Simulation summary

r2SCAN gives Ta2MoO6 [P42/mnm] a theoretical density of 8.69 g cm⁻³, an energy above the lowest-energy combination of other phases of 87 meV atom⁻¹ and a crystal binding energy relative to isolated atoms of 6.96 eV atom⁻¹. r2SCAN+rVV10 predicts that AgInTe2 [Pna2_1, #33] (temperature: 300) has a lattice contribution to the thermal conductivity at 300 K, maximized over direction (Boltzmann equation, r2SCAN functional) of 1.32 W/m-K, a direction-averaged phonon thermal conductivity of the isotopically pure crystal at 300 K from the Boltzmann transport equation with r2SCAN of 1.23 W/m-K, a four-phonon scattering rate of heat-carrying phonons normalized to their total rate at 300 K (Boltzmann equation, r2SCAN functional) of 31.0 %, a phonon mean free path at which the normalized cumulative κL reaches 0.5 (BTE with r2SCAN, T = 300 K) of 69.5 nm, a lattice contribution to the thermal conductivity along a at 300 K (Boltzmann transport, r2SCAN functional) of 1.16 W/m-K and a phonon thermal conductivity along b at 300 K from r²SCAN Boltzmann transport calculations of 1.21 W/m-K. When AgInTe2 (I-42d) is measured, the thermal conductivity is 2.05 W/(m K) (polycrystal, 295 K, laser flash). r2SCAN gives Hf5MoN6 [C2/m, #12] a magnetic moment of 0.00 μB/atom. DD-r2SCANH with spin-orbit coupling predicts that Cs2RuOs(CN)6 [Fm-3m, #225] has a theoretical energy band gap of 4.50 eV. r2SCAN+DMFT at 600 K with no U on the anions, paramagnetic gives rutile-type OsO2 (double counting: following, kelvin: 600, wavelength: 633) a DMFT energy of the lowest plasmon for the most conductive or the average polarisation of 2.50 eV. r2SCAN+U gives Cu3VO4 [Cm, #8] a mean atomic volume of 11.5 A^3/atom. PBEsol predicts that Hf2NH [P-3m1, #164] has a magnetic moment of 0.00 μB/atom. r2SCAN predicts that Ti8CN6 [Fm-3m, #225] has an ω_log (r2SCAN) of 35.7 meV, a r2SCAN London penetration depth λL in the clean limit of 58 nm, a ξ_clean (r²SCAN) of 125 nm, a Fermi-surface variation of the superconducting energy gap Δ calculated with r2SCAN of 70 % and a λep⟨(ħω)²⟩ with the r²SCAN functional of 992 meV². HSE06, on the structure from r2SCAN, of the electrons alone, at long wavelengths predicts that Ti2SnO6 [Pbcn, #60] has a HSE06 birefringence of 0.093 and a n (HSE06) of 2.277. r2SCAN gives chalcopyrite NaPN2 a magnetic moment of 0.00 μB/atom. r2SCAN gives Li2In3Sn3 [P-3m1] a mean atomic volume of 27.9 A^3/atom. HSE06 gives Zn4In5RhV2O18 [C2/m, #12] a magnetic moment of 0.00 μB/atom. r2SCAN gives FeCoSi2 [P21/m] a mean atomic volume of 11.7 A^3/atom. r2SCAN with the gap of HSE06, with independent particles predicts that Dy2Ge6Se9 [R-3m, #166] has an imaginary refractive index k of the film at 365 nm of 3.27 and a n (film, λ = 365 nm) of 2.64. r2SCAN+U gives YbTc2 [P6_3/mmc, #194] a ΔE(2+ → 3+) of -0.61 eV per ion and a (V_divalent − V_trivalent)/V_divalent of 1.3 %. r2SCAN gives ZrWRe2N6 [Ama2, #40] a phonon mean free path at which the normalized cumulative κL reaches 0.5 (BTE with r2SCAN, T = 300 K) of 137.0 nm and a four-phonon scattering rate of heat-carrying phonons normalized to their total rate at 300 K (Boltzmann equation, r2SCAN functional) of 1.9 %.